Computed values

[GGA-PBE] monoclinic Ti4B3C in Pm: shortest B–neighbor distance in the first coordination shell = 1.758 Å, longest B–neighbour distance in the first coordination sphere = 1.781 Å
[GGA-PBEsol] SiGe in P-6m2, -2% uniaxial strain along [11-20] (remark: without LO-TO splitting): highest phonon wavenumber at q = 0 (without LO–TO splitting) = 458 cm⁻¹; vs observed: Si0.5Ge0.5 (diamond-type random alloy, Fd-3m): highest zone-centre phonon = 490 cm⁻¹ (film, 300 K, Raman scattering)
[GGA-PBEsol] cubic CdGa2S4 in Fd-3m, +2.4% uniaxial strain along [001] (remark: doubtful): m_h* (harmonic average over directions) = 0.671 m_0; vs observed: unstrained CdGa2S4 (I-4): hole mass = 0.59 m_e (single crystal, 10 K, analysis of measured exciton spectra)
[GGA-PBE] monoclinic W3TaO8 in P2/m: heat of formation = -2.00 eV/atom